Computed values

Task: estimate the DFT-r2SCAN result for lutetium monosilicide [Cmcm].
Answer: a 4.145 Å, b 10.253 Å and lattice parameter c 3.753 Å
Experimentally, it has a = 4.15, c = 3.75 Å (on the paper's own axes).

Task: estimate the HSE06+D3 result for FeB-type hafnium monosilicide.
Answer: volume 16 Å3/atom
As measured, it has a volume of 16.97 Å³/atom (diffraction).

Task: estimate the PBE+D3 result for BaTm2CuO5 [Pnma].
Answer: E_form -2.8 eV per atom

Q: What does DFT-r2SCAN give for calcite-type cadmium(II) carbonate?
A: The a is 4.944 Å and the lattice parameter c is 16.293 Å.
In experiments on it, a = 4.923, c = 16.287 Å (calcite type).

Task: estimate the optB88-vdW result for Cu6Sn5 [C2/c].
Answer: E_form 0.0 eV per atom
Measurements on it find a formation enthalpy of -77.4 kJ/mol (η', 298 K).

Task: estimate the HSEsol result for trigonal Se [P3221].
Answer: ε(0) 9
In the lab, it shows a static permittivity of 8.5 (hexagonal (grey, metallic), at 3.3 cm wavelength).

Q: What does RPBE give for Ba2GdInSe5 [Cmc2_1]?
A: The theoretical band gap E_g is 1.3 eV.
Experimentally, Ba2GdInSe5 (Cmc21) has a band gap of 2.24 eV (diffuse reflectance).

Task: estimate the PBE+D3 result for rock-salt RbI [Fm-3m].
Answer: theoretical minimum direct energy gap 3.92 eV
Experimentally, RbI (Fm-3m) has a band gap of 6.1 eV (rocksalt).

Q: What does revPBE+D3 give for scheelite-type europium(II) tungstate (remark: D3 may have made this false)?
A: The a is 5.392 Å and the lattice parameter c is 11.809 Å.
When EuWO4 (I41/a) is measured, a = 5.411, c = 11.936 Å (scheelite type).

Task: estimate the DFT-HSE06 result for dipotassium magnesium dicarbonate [R-3m].
Answer: theoretical band gap E_g 6.2 eV

Task: estimate the RPBE result for orthorhombic lithium copper vanadate (remark: it relaxed far from the starting structure).
Answer: ε(0) 10
When it is measured, the static permittivity is 7.4 (single crystal, along a, 2 K, linear background of quasi-static polarisation loops).

Task: estimate the vdW-DF3-opt2 result for cubanite (CuFe2S3) [Pnma].
Answer: theoretical minimum direct energy gap 0.18 eV

Q: What does r²SCAN+D3 give for alpha-trilithium borate?
A: The ε(0) is 6.
In the lab, Li3BO3 (P21/c) shows a static permittivity of 5 (ceramic, microwave frequency, sintered at 600 C).

Task: estimate the HSE06+D3 result for Pb4V2O4(Se2O5)(SeO3)4 [Fdd2].
Answer: E_form -1.2 eV per atom

Task: estimate the optB88-vdW result for C40 tantalum disilicide [P6_422].
Answer: a 4.829 Å and lattice parameter c 6.601 Å
In experiments on it, a = 4.773, c = 6.552 Å (CrSi2 type).

Q: What does DFT-r2SCAN give for bertrandite Be4Si2O7(OH)2?
A: The theoretical band gap E_g is 6.6 eV.

Task: estimate the rev-vdW-DF2 result for α-trilithium nitride.
Answer: volume 11 Å3/atom
Measurements on it find a volume of 11.36 Å³/atom (diffraction).

Q: What does AM05 give for LaAuSb2 [P4/nmm]?
A: The E_form is -0.8 eV per atom.

Task: estimate the DFT-r2SCAN result for NaCl-type barium monoselenide.
Answer: a 6.647 Å
Measurements on it find a = 6.61 Å (rock salt, X-ray diffraction).

Q: What does vdW-DF-cx give for Cs2TeI6 [Fm-3m]?
A: The E_form is -0.9 eV per atom.

Task: estimate the vdW-DF2 result for ScAu2 [I4/mmm].
Answer: a 3.686 Å and lattice parameter c 9.074 Å
Experiment gives ScAu2 (I4/mmm) a = 3.508, c = 8.725 Å (MoSi2 type).

Q: What does r²SCAN+rVV10 give for orthorhombic germanium(II) sulfide [Pnma]?
A: The E_form is -0.3 eV per atom.
When it is measured, the formation enthalpy is -69 kJ/mol, or -0.358 eV/atom (298 K).

Q: What does optB86b-vdW give for BaB6 [Pm-3m]?
A: The stiffness matrix element C33 is 391 GPa, the stiffness matrix element C44 is 107 GPa and the stiffness matrix element C66 is 107 GPa.

Q: What does LAK give for OsTe2 [Pa-3]?
A: The volume is 23 Å3/atom.
In experiments on OsTe2 (Pa-3), the volume is 21.81 Å³/atom (diffraction).